DFT results

## Ca2Y4SO7 (R3m, no. 160), in the Ca2In4SO7 lattice
DSH results
calculated band gap: 5.8 eV

## lanthanum niobate (P2/c, no. 13)
DFT (r2SCAN) results
calculated band gap: 3.9 eV
experiment: LaNbO4 (monoclinic fergusonite, C2/c): band gap 4.35 eV (powder, UV-vis diffuse reflectance)